Simulation summary

formula, space group, case, method, volume [Å^3/atom], observed
beta-cristobalite SiO2, I-42d, -3% biaxial strain in the (001) plane, PET-OMAD-S (machine-learned potential), 14, unstrained SiO2 (P3121): volume 12.62 Å³/atom (diffraction)